Computed values

Q: What does DFT (PBEsol) give for Ag3Cu3Pt (space group Cmcm, no. 63) (-0.5% equibiaxial strain in (100))?
A: The volume per atom is 14.1 Å³ per atom.

Q: What does PET-OMat-S+D3(BJ) (machine-learned potential) give for Cd2Al2Te4Se (space group P-3m1, no. 164)?
A: The volume per atom is 29.1 Å³ per atom.

Q: What does r2SCAN meta-GGA give for InGaPAs (space group Pmm2, no. 25) (-1.6% equibiaxial strain in (001))?
A: The volume per atom is 23.8 Å³ per atom.

Task: estimate the r2SCAN meta-GGA result for MnFeIr2Co2In2 (space group P-4m2) (P-4m2 order with 33% unlike pairs).
Answer: volume per atom 14.6 Å³ per atom

Task: estimate the HSE06+D3 result for C4H9PO4S (space group Pc).
Answer: volume per atom 10.9 Å³ per atom

Q: What does PBEsol+D3(BJ) give for CH3Br (space group P2_1/c, no. 14)?
A: The volume per atom is 12.5 Å³ per atom.

Task: estimate the HSE06+D3 result for Ga7AlTeSe7 (space group P3m1, no. 156) (at 1 GPa).
Answer: volume per atom 24.8 Å³ per atom

Q: What does MACE-MPA-0 (machine-learned potential) give for CrGaF6 (space group P-3, no. 147)?
A: The volume per atom is 12.8 Å³ per atom.

Q: What does r2SCAN meta-GGA give for Ca4Ni4Al (space group C2/m) (-0.75% biaxial strain in the (010) plane)?
A: The volume per atom is 20.2 Å³ per atom.

Q: What does vdW-DF2 give for Hg2SiS4 (space group I-42m, no. 121)?
A: The volume per atom is 26.3 Å³ per atom.

Task: estimate the DFT (PBEsol) result for LiZrPdTl (space group P-43m, no. 215).
Answer: volume per atom 17.5 Å³ per atom

Task: estimate the r2SCAN meta-GGA result for Co5Pd2Ni5 (space group C2/m, no. 12) (-3% equibiaxial strain in (010)).
Answer: volume per atom 11.1 Å³ per atom

When C9H7N5 (P-1) is measured, the volume is 10.68 Å³/atom (293 K, diffraction).
Task: estimate the PET-OMAD-S+D3(BJ) (machine-learned potential) result for C9H7N5 (space group P-1, no. 2).
Answer: volume per atom 9.7 Å³ per atom

Task: estimate the r2SCAN meta-GGA result for La2Pt4InSi3 (space group P-4m2, no. 115) (+1% equibiaxial strain in (001)).
Answer: volume per atom 19.5 Å³ per atom

Task: estimate the DFT (PBEsol) result for Nb7Ru (space group Im-3m, no. 229) (under uniaxial strain of +4.5% in the [001] direction).
Answer: volume per atom 17.1 Å³ per atom

Task: estimate the SevenNet-l3i5 (machine-learned potential) result for EuCuSCl (space group P4/nmm, no. 129).
Answer: volume per atom 20.5 Å³ per atom

Q: What does DFT (PBEsol) give for Zr2NbSb (space group P4/mmm, no. 123)?
A: The volume per atom is 20.4 Å³ per atom.

Task: estimate the PET-OMat-S (machine-learned potential) result for SiSn (space group F-43m, no. 216).
Answer: volume per atom 28.0 Å³ per atom

Q: What does DFT (PBEsol) give for strontium hafnium sulfide (space group I4/mcm, no. 140)?
A: The volume per atom is 22.7 Å³ per atom.

Q: What does PET-OMat-S (machine-learned potential) give for Mo7RhNi2 (space group P3m1, no. 156)?
A: The volume per atom is 14.8 Å³ per atom.

Q: What does DFT (PBEsol) give for Rh3AgCu4 (space group P2/m, no. 10)?
A: The volume per atom is 12.9 Å³ per atom.

Task: estimate the r2SCAN meta-GGA result for Mn2CoSi3 (space group Cmmm).
Answer: volume per atom 13.4 Å³ per atom

In the lab, unstrained InBi (P4/nmm) shows a volume of 29.88 Å³/atom (diffraction).
Task: estimate the r2SCAN meta-GGA result for indium bismuthide (space group P-6m2, no. 187) (under uniaxial strain of +1% in the [0001] direction).
Answer: volume per atom 29.9 Å³ per atom

Task: estimate the r2SCAN meta-GGA result for PdAl (space group P2_13, no. 198).
Answer: volume per atom 14.4 Å³ per atom